Simulation summary

With r2SCAN, Reuss's bound at 300 K, we obtain for K2Ca(CO3)2 [R-3m] a B0 of 42 GPa. As measured, it has a bulk modulus of 48.8 GPa (single crystal, 298 K, single-crystal synchrotron XRD in helium to 6 GPa).
Calculations on pyrite-type zinc disulfide (r²SCAN-relaxed geometry) with CAM-B3LYP yield a calculated band gap Eg of 5.4 eV. Experimentally, ZnS2 (Pa-3) has a band gap of 2.7 eV.